DFT results

Ni$_3$Au$_4$ (space group Cm), spin-unpolarized / LDA / calculated E$_{gap}$: 0.00 eV
BaAl$_2$HfO$_6$ (space group R32) / PBEsol / crystallographic density D$_x$: 7.161 g/cm^3 / mean nearest-neighbour distance: 1.994 Å / unit cell dimension a: 5.342 Å / unit cell dimension c: 13.11 Å / average distance from the Hf site to its 3 nearest neighbors: 2.053 Å
defect chalcopyrite cadmium thiogallate / PBE / total (electronic + ionic) dielectric constant: 9.5 [lab value: static permittivity = 9.6 (along c, 300 K)]
rock-salt chromium nitride (space group Fm$\bar{3}$m) / HSEsol (remark: not the ground state) / maximum spin magnetic moment on a single atom: 2.887 Bohr magnetons [lab value: ordered moment = 2.4 μB (for Cr, in the orthorhombic phase below the Néel point, by neutron diffraction)]
InGa2AlSb4 (space group R3m), -2% uniaxial strain along [11-20] / PBEsol / atomic volume: 29.9 Å3/atom
TiPbPBr, sheet, on the lattice of ZrPbPBr / PBE / magnetic moment per atom: 0.11 Bohr magnetons per atom
MoRu$_2$Al (space group Fm$\bar{3}$m) / LDA / atomic volume: 13.6 Å3/atom
Ga$_4$TeSe$_2$S (space group P3m1) / GW (G0W0 from PBEsol) / calculated E$_g$ (direct): 1.053 eV
In$_5$AlP$_4$As$_2$ (space group Cm) / PET-OMAD-S (machine-learned potential) / formation enthalpy: -0.25 eV atom⁻¹
AlAg (space group R-3m) / PBE / near-Fermi-level density of states (DOS, window half-width ≈ 0.2 eV): 0.357 states/eV per atom
Ti$_3$Se$_4$ (space group C2/m), sheared by +4.5% between the [001] and [010] axes / r²SCAN / mean nearest-neighbour distance: 2.579 Å / smallest first-neighbour distance of titanium: 2.537 Å / d$_{max}$ from Ti to its first coordination shell: 2.736 Å
MgMn$_2$S$_4$ (space group Fd$\bar{3}$m) / SevenNet-0 (machine-learned potential) / atomic volume: 19.5 Å3/atom